First-principles data

AlB2-type TaB2 (space group P6/mmm) / RPBE / G (polycrystalline average) 188 GPa / isotropic Young's modulus 464 GPa / isotropic Poisson's ratio 0.237 / elastic constant C11 575 GPa / elastic constant C12 140 GPa / elastic constant C13 200 GPa; vs experiment: shear modulus = 228 GPa (powder), Young's modulus = 550 GPa
cubic Laves phase LuAl2 (space group Fd-3m) / DFT-PBEsol / V/N 18.9 Å³ per atom
melilite-type Sr2CdGe2OS6 / rVV10 / cell length a 9.723 Å / unit-cell edge length c 6.255 Å; vs experiment: a = 9.573 Å (tetragonal)
Cr3Si-type V3Ge / HSE06+D3 / computed band gap 0.00 eV; vs experiment: band gap = 0 eV (A15, a metal, no gap)
LiMnPO4 (space group Pnma) / PBE0 / V/N 10.8 Å³ per atom; vs experiment: volume = 10.81 Å³/atom (diffraction)
Heusler Co2TiSn / r2SCANh / cell length a 6.066 Å; vs experiment: a = 6.07 Å (L2_1)
xenotime YPO4 (space group I41/amd), on the r2SCAN structure / PBEsol-1/2 / computed band gap 8.56 eV; vs experiment: optical gap = 8.55 eV (powder, 7 K, exciton peak in VUV luminescence excitation spectrum)
calcite-type MnCO3, cell and ions relaxed in r2SCAN+U / RPA (remark: from α-Mn and O₂ molecules) / formation energy -1.79 eV/atom; vs experiment: formation enthalpy = -889.3 kJ/mol, or -1.843 eV/atom (rhodochrosite, 298 K)
calcite-type FeCO3 / PET-OMATPES (a learned potential that was trained on r2SCAN), at its own relaxed structure and not DFT's / V/N 9.6 Å³ per atom; vs experiment: volume = 9.75 Å³/atom (diffraction)
CdCl2-type NiCl2 (space group R-3m) / revTPSS (remark: it relaxed far from the starting structure) / V/N 25.0 Å³ per atom; vs experiment: volume = 20.31 Å³/atom (diffraction)
DyCuGe (space group P63mc) / revTPSS / V/N 18.1 Å³ per atom
B1 CeN / DFT-r2SCAN / m_spin(Ce) 0.62 Bohr magnetons